Simulation summary

Ir$_{6}$Zn$_{5}$Ge (Cmmm) by r2SCAN => formation energy -0.25 eV/atom
Cs$_{2}$NbI$_{5}$Br (I4mm) by r2SCAN+rVV10 => electron effective mass 1.30 m_e
LaCo$_{4}$Cu (P$\bar{6}$m2) by r2SCAN => nearest neighbours (Co–Co) 2.47 Å, nearest neighbours (Co–Cu) 2.48 Å, nearest neighbours (La–Co) 2.90 Å
KO$_{2}$ (potassium dioxide) (C2/c) by r2SCAN => mean Bader basin volume (K) 20.9 Å³, mean Bader basin volume (O) 17.7 Å³
KNaCoBr$_{4}$ (P2$_{1}$/m) by r2SCAN+U+rVV10 => electron density of states mass 15 m_e, effective density of conduction states at 300 K 1.4e+21 per cm³, distance to the next conduction band of its spin 0.00 eV, hole mass 6.5 m_e, hole density of states mass 8.1 m_e, effective density of valence states at 300 K 5.7e+20 per cm³
Rb$_{3}$Tl$_{2}$InCl$_{6}$ (C2/m) by r2SCAN+rVV10 => formation energy -1.68 eV/atom
La$_{8}$CoRh$_{2}$Cu (P2/m) by r2SCAN => states at the Fermi level per eV per atom of its element (La 5d) 1.00, states at the Fermi level per eV per atom of its element (La 4f) 0.091, states at the Fermi level per eV per atom of its element (Co 3d) 0.37, states at the Fermi level per eV per atom of its element (Rh 4d) 0.16, states at the Fermi level per eV per atom of its element (Cu 3d) 0.077
La$_{5}$Cu$_{2}$Ag$_{5}$ (C2/m) by r2SCAN => width of hyperbolic range 0.00 eV, mean interband ε2 from 800 to 2500 nm 45
r-boron monosulfide by r2SCAN+rVV10 => bulk modulus 60 GPa [expt.: bulk modulus 42.2 GPa (rhombohedral r-BS, powder, 300 K, synchrotron X-ray diffraction in diamond anvil cell)]
Rb2InBr3 (C2/c) by r2SCAN+SOC => valence spin splitting 0.00 meV, valence spin splitting coefficient α 0.00 eV Å, conduction spin splitting 0.00 meV, conduction spin splitting coefficient α 0.00 eV Å
TlSrUCl$_{6}$ (P$\bar{3}$1c) by r2SCAN+U => electron effective mass 4.40 m_e
V$_{2}$CrRh$_{9}$ (P4/mmm) by r2SCAN => field gradient Vzz (V) -0.25 ×10²¹ V/m², field gradient's asymmetry (V) 0.00, quadrupole coupling size (V) 0.314 MHz, highest NQR line (V) 0.067 MHz, field gradient Vzz (Cr) 0.75 ×10²¹ V/m², field gradient's asymmetry (Cr) 0.00